Calculated properties

Q: What does r²SCAN+SOC give for Ca2AgAl7 in P-4m2?
A: The calculated band gap is 0.0 eV.

Task: estimate the r²SCAN+D3(BJ) result for B2NP in Pmc21.
Answer: calculated band gap 1.2 eV

Q: What does HSE give for YTiZr in P3m1?
A: The calculated band gap is 0.0 eV.

Q: What does HISS give for ordered HfIn0.5Ga0.5 in P4/mmm?
A: The calculated band gap is 0.0 eV.

Task: estimate the M06-HF result for lithium antimonide in Pm-3n.
Answer: calculated band gap 5.1 eV
Experimentally, Li3Sb (hexagonal, P63/mmc) has a band gap of 1.0 eV (n-type photocathode).

Q: What does HSE03+SOC give for HfCuPd3Zn in R3m (on the lattice of HfMn3CuZn)?
A: The calculated band gap is 0.0 eV.

Task: estimate the RS-DDH result for SrSnN2 in I-42d (on the lattice of CaSnN2).
Answer: calculated band gap 3.0 eV

Task: estimate the HSE result for CsNaLiP in R3m (on the lattice of CsNaLiAs).
Answer: calculated band gap 0.7 eV

Task: estimate the LDA+SOC result for dhcp Pd in P63/mmc.
Answer: calculated band gap 0.0 eV
As measured, Pd (Fm-3m) has a band gap of 0 eV (a metal, no gap).

Task: estimate the r²SCAN-L result for body-centered cubic ruthenium.
Answer: calculated band gap 0.0 eV
When Ru (P63/mmc) is measured, the band gap is 0 eV (a metal, no gap).

Task: estimate the GGA-PBEsol result for SnGe3 in P-4m2 (+2.25% shear strain between [110] and [001]).
Answer: calculated band gap 0.0 eV

Q: What does LAK give for CuPSe in Pnma?
A: The calculated band gap is 0.0 eV.

Q: What does N12-SX give for SiC2P4 in Pn-3m?
A: The calculated band gap is 0.0 eV.

Q: What does HSE give for ordered Sn0.2Si0.8C in I-4m2?
A: The calculated band gap is 1.9 eV.

Q: What does GAM give for TeSe2 in C2 (-0.75% biaxial strain in the (010) plane)?
A: The calculated band gap is 0.7 eV.

Task: estimate the HSE result for LuCuO2 in P63/mmc.
Answer: calculated band gap 3.9 eV

Task: estimate the rev-vdW-DF2 result for Te2P2Se in R-3m.
Answer: calculated band gap 0.2 eV

Task: estimate the optB88-vdW result for tantalum phosphide in I41md (-3.6% uniaxial strain along [001]).
Answer: calculated band gap 0.0 eV
In experiments on unstrained TaP (I41md), the band gap is 0 eV (metallic, no gap).

Q: What does HSE give for Al5As4Sb in I-4m2 (+0.5% uniaxial strain along [001])?
A: The calculated band gap is 1.8 eV.

Q: What does MS1 give for strontium hexafluorozirconate in Cmme?
A: The calculated band gap is 7.0 eV.

Task: estimate the HSEsol+SOC result for Sc3GaInN5 in Imm2.
Answer: calculated band gap 2.1 eV

Task: estimate the r²SCAN+D3(BJ)-ATM result for CsNaPdH2 in I4mm (+1.5% biaxial strain in the (001) plane).
Answer: calculated band gap 0.6 eV

Task: estimate the rVV10 result for Ta3S2 in I4/mmm.
Answer: calculated band gap 0.0 eV

Task: estimate the DFT-LDA result for MgSnSe2 in P-3m1 (remark: doubtful: the gap is so narrow that the bands may be crossed or inverted).
Answer: calculated band gap 0.1 eV